tetragonal MgSc2Pt2 in P4/mbm, No. 127, neutral Sc vacancy, 30-atom cell, from the pure elements / DFT (r2SCAN) / defect formation enthalpy ΔH_f: 3.35 eV
chalcopyrite CuBS2, Pb incorporated on the Cu sublattice, 25% Pb / DFT-LDA / calculated widest DOS gap near the Fermi level E_F: 0.547 eV / calculated electronic gap between occupied and empty levels: 0.000 eV [measured: CuBS2 (I-42d): optical gap 3.61 eV (at an unstated temperature, by diffuse reflectance, on a powder)]